Simulation summary

When Ta4FeP (P4/mcc, tetragonal) is calculated with DFT-r2SCAN, the elongation of the equilibrium shape is 1.01, the flatness of the equilibrium shape is 1, the share of the equilibrium shape on its main form of face is 38 %, the mean surface energy of the equilibrium shape is 2.47 J/m², the formation energy of a 5 nm particle is -0.078 eV per atom and the sphericity of the equilibrium shape is 0.96. We ran DFT-r2SCAN on MgTaIr2 (I4/mmm, tetragonal) and found that its volume is 15 Å³ per atom. When CdIn2SnP4 (I-42m) is calculated with G₀W₀@r2SCAN (with r2SCAN's spin-orbit coupling added), the calculated least direct gap by G0W0 with spin-orbit coupling is 1.23 eV and the calculated excess of the least direct gap over the band gap by G0W0 with spin-orbit coupling is 0.00 eV. When Pr12Ni6Sb (Im-3, cubic) is calculated with r2SCAN+rVV10 (remark: 4f moments left out), the net moment is 0.0 μB per atom. We ran DFT-r2SCAN on Au5Sn2 (C2/m) and found that its bulk modulus is 97 GPa. When the (010) surface of NiRhSb6 (C2/m) (no spin) is calculated with r2SCAN+rVV10, the work function is 4.7 eV. We ran r2SCAN+rVV10 on half-Heusler TaRuSb and found that its volume is 19 Å³ per atom. We ran r2SCAN+rVV10 on Ba3Hf2O7 (I4/mmm) and found that its elongation of the equilibrium shape is 1, its flatness of the equilibrium shape is 1.662, its share of the equilibrium shape on its main form of face is 45 %, its mean surface energy of the equilibrium shape is 1.07 J/m², its formation energy of a 5 nm particle is -3.444 eV per atom and its sphericity of the equilibrium shape is 0.85. When Y3MgCu4 (R-3m) is calculated with DFT-r2SCAN, the bulk modulus is 73 GPa. When Rb3GaO3 (C2/m, monoclinic) is calculated with DFT-r2SCAN, the net moment is 0.0 μB per atom. When gamma-tristrontium tungstate is calculated with DFT-HSE06, the energy of formation is -2.8 eV per atom. We ran DFT-r2SCAN on CaLaCu4 (Imm2, orthorhombic) and found that its net moment is 0.0 μB per atom. We ran DFT-r2SCAN on the (131) Ca5MgO6 surface (C2/m, monoclinic) and found that its adsorption energy of NH3 on a metal or metalloid ion is -0.53 eV. We ran DFT-HSE06 on CuVP2Se6 (P1, triclinic) and found that its calculated least direct gap is 1.59 eV. We ran DFT-r2SCAN on Li3YCu8 (P3m1, trigonal) and found that its adsorption energy of H by r2SCAN is -0.68 eV. When the (10-11) MgAu2Ga surface (P6_3/mmc, hexagonal) is calculated with r2SCAN+rVV10, the surface energy is 1.2 J/m². We ran DFT-r2SCAN on UCu4Si2 (Pnnm) and found that its largest atomic moment is 2.24 μB, its magnetisation is 0.00 T, its size of the spin polarisation at Fermi level is 0.00 % and its lead of parallel spins over the best other order is -9 meV per magnetic atom. When Pb27CoSn8Te36 (Pm, monoclinic) is calculated with r2SCAN+rVV10, the net moment is 0.0 μB per atom. We ran r2SCAN+rVV10 on Ba2PdAl (R3m, rhombohedral) (remark: the magnetic order is undecided) and found that its largest atomic moment is 0.07 μB, its magnetisation is 0.06 T and its size of the spin polarisation at Fermi level is 36 %. When La2Ir4ZnGe3 (P-4m2, tetragonal) is calculated with DFT-r2SCAN, the bulk modulus is 158 GPa. We ran DFT-r2SCAN on Ag2CrO4 (Pnma) and found that its volume is 14 Å³ per atom. Experiment gives it a volume of 13.99 Å³/atom (diffraction). When ordered Mg0.5Zn0.5S (Pna2_1, orthorhombic) is calculated with DFT-r2SCAN, the density is 3.03 g/cm³, the energy above competing phases is 21 meV/atom and the cohesive energy is 3.57 eV/atom. We ran DFT-r2SCAN on Co2RuSi2 (Pmma, orthorhombic) and found that its energy of formation is -0.2 eV per atom. When TeSO5 (P-1, triclinic) is calculated with DFT-r2SCAN, the density is 4.12 g/cm³, the energy above competing phases is -14 meV/atom and the cohesive energy is 3.98 eV/atom. When Hf2Ti3Ge4 (P2_1/c, monoclinic) is calculated with r2SCAN+rVV10, the volume is 17 Å³ per atom. We ran RPBE on the (10-10) surface of V2GaC (P63/mmc) and found that its adsorption energy of whole N2 in RPBE is -0.38 eV. When Rh7Al (Fm-3m, cubic) is calculated with DFT-r2SCAN, the net moment is 0.0 μB per atom. When TaGa (Cmcm, orthorhombic) is calculated with RPBE, the adsorption energy of O by RPBE is -0.81 eV, the adsorption energy of CO by RPBE is -1.22 eV and the adsorption energy of O less that of CO by RPBE is 0.41 eV. When Sc2RuZn3 (R-3m, rhombohedral) is calculated with r2SCAN+rVV10, the energy of formation is -0.5 eV per atom. When LiGeSbTe3 (P3m1) is calculated with r2SCANh, the volume is 28 Å³ per atom. When YbMg2Bi2 (P-3m1, trigonal) is calculated with r2SCAN+rVV10, the calculated band gap is 0.0 eV. In experiments on it, the band gap is 0.3 eV (powder, thermal gap from Arrhenius fit of intrinsic resistivity). We ran the study of a defect (r2SCAN+rVV10, against HSE06's band edges) on C at an interstitial site in MgCdGe2As4 (I-4, tetragonal) and found that its defect's formation energy in mid-gap, under the growth that favours it is 4.44 eV and its interstitial's formation energy in mid-gap, from its element is 4.44 eV.